- triclinic Bi8Mg16ZnO36 [P1, triclinic], no spin: DFT (r2SCAN) ΔE_f -2.0 eV/atom
- BaCrF5 [P212121]: r2SCAN+U ΔE_f -3.6 eV/atom
- trigonal NaSnSbTe3 [P3m1, trigonal]: r2SCAN+rVV10 ΔE_f -0.4 eV/atom
- Gd2W4O15 [P21/c]: DFT (r2SCAN) ΔE_f -2.7 eV/atom
- cubic FePt8Ga7Sn8 [F-43m, cubic]: DFT (r2SCAN) ΔE_f -0.5 eV/atom
- tetragonal ordered Cu2Mg0.0625Hg0.9375O4 [I-4, tetragonal]: r2SCAN+U ΔE_f -0.6 eV/atom
- monoclinic Y3NiRh [P21/m, monoclinic]: DFT (r2SCAN) ΔE_f -0.5 eV/atom
- orthorhombic Hf3GeN [Cmcm, orthorhombic]: DFT (r2SCAN) ΔE_f -1.2 eV/atom
- rhombohedral Ti6GaC [R-3, rhombohedral]: DFT (r2SCAN) ΔE_f -0.4 eV/atom
- tetragonal Cd11Zn4HfTe16 [I-42m, tetragonal]: r2SCAN+rVV10 ΔE_f -0.5 eV/atom
- W11Al4 [P-1]: DFT (r2SCAN) ΔE_f 0.0 eV/atom
- rock-salt ScSb: r2SCAN+rVV10 ΔE_f -1.1 eV/atom [expt.: formation enthalpy -224 kJ/mol (298 K, direct synthesis calorimetry)]
- Cu2GeSe2S [Imm2]: DFT (r2SCAN) ΔE_f -0.3 eV/atom
- CuBe2GaS4 [I-42m]: DFT (r2SCAN) ΔE_f -0.9 eV/atom
- orthorhombic Nb15OsB16 [Cmm2, orthorhombic]: DFT (r2SCAN) ΔE_f -0.8 eV/atom
- MgHg4Te5 [I-4]: r2SCAN+rVV10 ΔE_f -0.3 eV/atom
- Ba3Hf2O7 [I4/mmm]: hybrid DFT (HSE06) ΔE_f -3.3 eV/atom
- BiZrO4 [P-1]: r2SCAN+D4 ΔE_f -2.4 eV/atom
- orthorhombic Ni4B3: DFT-PBEsol ΔE_f -0.3 eV/atom [expt.: formation enthalpy -179.1 kJ/mol (orthorhombic, 298 K)]
- half-Heusler TiCoSb [F-43m]: DFT (r2SCAN) ΔE_f -0.7 eV/atom
- tetragonal La8Hf15FeIr16 [P-4m2, tetragonal]: DFT-PBEsol ΔE_f -0.7 eV/atom
- cubic GdCu4In [F-43m, cubic]: DFT (r2SCAN) ΔE_f -0.3 eV/atom
- hexagonal BaZn(BO3)F [P-6, hexagonal]: r2SCAN+rVV10 ΔE_f -2.8 eV/atom
- monoclinic NbTe2: DFT (r2SCAN) ΔE_f -0.5 eV/atom
- tetragonal Ca5Rh2Hg [I4/mcm, tetragonal]: DFT (r2SCAN) ΔE_f -0.4 eV/atom
- tetragonal ScAsTe [P4/nmm, tetragonal]: r2SCAN+D4 ΔE_f -1.1 eV/atom
- monoclinic Be8Si9Sb15 [C2, monoclinic], no spin: HSEsol ΔE_f 0.1 eV/atom
- ScPd6Bi [Fm-3m]: DFT (r2SCAN) ΔE_f -0.5 eV/atom
- L12 ZrRh3 [Pm-3m], no spin: DFT (r2SCAN) ΔE_f -0.7 eV/atom
- cubic Hf3PbN [Pm-3m, cubic]: DFT (r2SCAN) ΔE_f -0.6 eV/atom
- orthorhombic YCu6In6 [Immm, orthorhombic]: DFT (r2SCAN) ΔE_f -0.2 eV/atom
- trigonal AgBi2 [P31m, trigonal]: r2SCAN+D4 ΔE_f 0.2 eV/atom